Simulation summary

At the optB86b-vdW level, HgZn2Al2 in Immm shows a V/N of 17.2 Å^3/atom.
In experiments on LaOI (P4/nmm), the volume is 26.12 Å³/atom (diffraction). At the r2SCAN+rVV10 level, LaOI in P4/nmm shows a V/N of 26.3 Å^3/atom.
According to DFT-PBEsol, Sc4Si7 in #25 has a V/N of 16.4 Å^3/atom.
At the r2SCAN+rVV10 level, AlCd2NaTe4 in #31 shows a V/N of 34.3 Å^3/atom.
According to r2SCAN+U, HfMo3O15Pb4 in #4 has a V/N of 15.1 Å^3/atom.
At the r2SCANh level, AgAlAs4Si2 in #82 shows a V/N of 22.1 Å^3/atom.
When Fe3Ga (Pm-3m) is measured, the volume is 12.45 Å³/atom (diffraction). According to DFT (r2SCAN), L12 Fe3Ga in Pm-3m has a V/N of 12.1 Å^3/atom.
According to r2SCAN+rVV10, TiV2 in #164 has a V/N of 14.9 Å^3/atom.
At the r2SCAN+rVV10 level, Hf2Si3 in #119 shows a V/N of 16.4 Å^3/atom.
Experimentally, LiVS2 (P-3m1) has a volume of 15.19 Å³/atom (diffraction). According to r2SCAN+rVV10, LiVS2 in R-3m has a V/N of 15.7 Å^3/atom.
When InS (Pnnm) is measured, the volume is 23.29 Å³/atom (diffraction). According to DFT (r2SCAN), InS in C2/m has a V/N of 24.9 Å^3/atom.
According to r2SCAN+rVV10, HgSe3Sn2 in #15 has a V/N of 27.1 Å^3/atom.
According to DFT (r2SCAN), TaMo2Si6 in I4/mmm has a V/N of 13.7 Å^3/atom.
At the DFT (r2SCAN) level, GaInP2 in #156 shows a V/N of 23.0 Å^3/atom.
According to DFT (r2SCAN), Cu3In3S4Se2 in #115 has a V/N of 22.3 Å^3/atom.
At the DFT (r2SCAN) level, Nb3W2S10 in P-3m1 shows a V/N of 19.9 Å^3/atom.
At the DFT (r2SCAN) level, LaNi5Ge2 in Immm shows a V/N of 14.5 Å^3/atom.
According to DFT (r2SCAN), Na2Nb3O9Sn in #158 has a V/N of 12.5 Å^3/atom.
As measured, BiBrO2Sr (Cmcm) has a volume of 20.88 Å³/atom (diffraction). According to HSE06+D3, BiBrO2Sr in #62 has a V/N of 20.1 Å^3/atom.
According to hybrid DFT (HSE06), Ir2O6PbSn in #176 has a V/N of 15.1 Å^3/atom.
Experiment gives As2Se3 (P21/c) a volume of 25.62 Å³/atom (diffraction). According to r2SCAN+rVV10, arsenic triselenide (As2Se3) in #166 has a V/N of 23.1 Å^3/atom.
According to DFT-PBEsol, GaGeO2Sc2 in #123 has a V/N of 15.5 Å^3/atom.
According to r2SCAN+rVV10, Ba3Mo4O12 in #229 has a V/N of 13.2 Å^3/atom.
According to DFT (r2SCAN), Cs3Se4V in #62 has a V/N of 38.6 Å^3/atom.